First-principles data

When monoclinic Co3Ni3Sn2 (Pm, No. 6) is calculated with DFT-PBEsol, the volume per atom is 12.4 Å³/atom.
When orthorhombic Br2OV (Immm, No. 71) (AFM, alternating (001) planes) is calculated with HSE06+D3(BJ), the theoretical VBM–CBM gap is 1.15 eV.
When rhombohedral Ge4MoRu3 (R3, No. 146) is calculated with hybrid DFT (HSE06), the density of states within about 0.2 eV of the Fermi energy is 0.393 states/eV per atom.
We ran DFT (r2SCAN) on monoclinic AgCuIn2S3Te (Cm, No. 8) and found that its ΔEf is -0.53 eV/atom.
We ran DFT-PBEsol on tetragonal Pt3Zr (I4/mmm, No. 139) and found that its volume per atom is 16.1 Å³/atom. As measured, Pt3Zr (Pm-3m) has a volume of 15.88 Å³/atom (diffraction).
We ran PBEsol+DMFT on Co3NiAl2 (Cm) (+0.8% biaxial strain in the (100) plane) and found that its highest long-lived on-site d-electron moment in the paramagnetic (PM) phase is 0.674 μB, its largest instantaneous d-shell moment m_inst is 1.542 μB and its mass enhancement m*/m is 1.869.
When trigonal ordered Mg0.2Hg0.8S (P3m1, No. 156) (P3m1 site ordering, fraction of unlike pairs = 10%) is calculated with r2SCAN-L (remark: doubtful: it includes the strain energy of another functional's geometry), the ΔEf is -0.43 eV/atom.
When rhombohedral CuHg6 (R-3m, No. 166) is calculated with r2SCAN+SOC, the volume per atom is 22.6 Å³/atom.
We ran hybrid DFT (HSE06) on hexagonal N4RuTi2Zr (P-6m2, No. 187) and found that its density of states within about 0.2 eV of the Fermi energy is 0.574 states/eV per atom.
We ran SevenNet-l3i5 (machine-learned potential) on tetragonal FeInMn2N (P4/mmm, No. 123) and found that its bulk modulus B is 217 GPa.
When Hf2N2Se (P63/mmc) (-0.8% biaxial strain in the (0001) plane) is calculated with DFT (r2SCAN), the length of lattice vector a is 3.578 Å, the lattice parameter c is 13.22 Å, the mass density is 10.51 g/cm^3, the mean nearest-neighbour distance is 2.264 Å, the shortest bond length from Hf to its first coordination sphere is 2.110 Å and the maximum distance from Hf to its first-shell neighbors is 2.168 Å.
When orthorhombic IrW (Cmmm, No. 65) is calculated with AM05, the density of states within about 0.2 eV of the Fermi energy is 0.725 states/eV per atom and the average Fermi velocity is 4.096 10⁵ m/s.
When cubic AlCu2Fe (Fm-3m, No. 225) is calculated with PET-OMat-S (machine-learned potential) (remark: not the ground state), the ΔEf is -0.04 eV/atom.
When trigonal Br6CeCs2 (P-3m1, No. 164) is calculated with SG4, the volume per atom is 37.9 Å³/atom.
When InBiSe2 (R3m) (+1% uniaxial strain along [1-100]) is calculated with DFT (LDA), the volume per atom is 27.5 Å³/atom.
We ran DFT (LDA) on cubic FPoTl3 (Pm-3m, No. 221) and found that its volume per atom is 27.1 Å³/atom.
When B20 CoGe (P213, No. 198) ((001) in-plane biaxial strain of -3.6%) is calculated with vdW-DF2, the volume per atom is 13.8 Å³/atom.
When rhombohedral Al3Cu3Ru (R3m, No. 160) (uniaxial [11-20] strain of +2%) is calculated with AM05, the density of states within about 0.2 eV of the Fermi energy is 0.534 states/eV per atom.
When trigonal Hg2MgTe3 (P-3m1, No. 164) is calculated with r2SCAN+rVV10, the ΔEf is -0.32 eV/atom.
When orthorhombic ordered In0.5Al0.5As0.5Sb0.5 (Pmmn, No. 59) is calculated with DFT-PBEsol, the ΔEf is 0.00 eV/atom.
When trigonal Co5Si (P-3m1, No. 164) is calculated with PBEsol+DMFT, the theoretical VBM–CBM gap is 0.00 eV.
We ran PBEsol+D3(BJ) on CeGa (Pm-3m) and found that its total magnetic moment per atom is 0.33 μ_B/atom.
We ran LAK on hexagonal Pt2Si3 (P63/mmc, No. 194) (under 12 GPa pressure) and found that its volume per atom is 15.1 Å³/atom.
We ran PBEsol+SOC on NbVSe4 (Pm) (on the lattice of NbMoSe4) and found that its density of states within about 0.2 eV of the Fermi energy is 0.585 states/eV per atom, its maximum site-projected spin moment is 0.991 μB and its largest magnitude of the atomic orbital moment μL is 0.013 μB.
When orthorhombic NbNi2Rh2W (Imm2, No. 44) is calculated with DFT-PBEsol, the volume per atom is 13.5 Å³/atom.
We ran r2SCAN+D3(BJ) on TaWSSe3 (P-3m1) (at 8 GPa) and found that its length of lattice vector a is 3.261 Å, its lattice parameter c is 24.03 Å, its mass density is 9.510 g/cm^3, its mean nearest-neighbour distance is 2.490 Å, its shortest bond length from W to its first coordination sphere is 2.407 Å and its maximum distance from W to its first-shell neighbors is 2.515 Å.
We ran mBEEF on monoclinic AgBi2F8 (C2/m, No. 12) (remark: doubtful: it includes the strain energy of another functional's geometry) and found that its ΔEf is -2.13 eV/atom.
When trigonal Hf2Se3Te3V (P3m1, No. 156) is calculated with hybrid DFT (HSE06) (remark: doubtful: it includes the strain energy of another functional's geometry), the ΔEf is -1.07 eV/atom.
When stannite Cu2GeSe4Zn (I-42m, No. 121) (uniaxial [110] strain of +2%) is calculated with DFT (r2SCAN), the length of lattice vector a is 5.635 Å, the lattice parameter c is 11.05 Å, the mass density is 5.497 g/cm^3, the mean nearest-neighbour distance is 2.409 Å, the shortest bond length from Ge to its first coordination sphere is 2.414 Å and the maximum distance from Ge to its first-shell neighbors is 2.423 Å. As measured, unstrained Cu2GeSe4Zn (stannite, I-42m) has a = 5.61, c = 11.047 Å (300 K) and a density of 5.48 g/cm³ (pycnometry).
When hexagonal GaInO3 (P63/mmc, No. 194) is calculated with hybrid DFT (HSE06), the volume per atom is 11.5 Å³/atom. Measurements on it find a volume of 11.42 Å³/atom (diffraction).
We ran PET-OMat-S (machine-learned potential) on orthorhombic IrNi5Pd (Imm2, No. 44) and found that its G_VRH is 81.72 GPa, its E_VRH is 216.7 GPa, its Poisson's ratio (Hill) is 0.326, its vL (polycrystal) is 5.218 km/s, its polycrystalline transverse sound velocity is 2.654 km/s and its Debye temperature ΘD from the average sound velocity is 385.6 K.
When orthorhombic Br2CaClRb (Cmcm, No. 63) is calculated with DFT-PBEsol, the polycrystalline transverse sound velocity is 1.771 km/s and the Debye temperature ΘD from the average sound velocity is 186.6 K.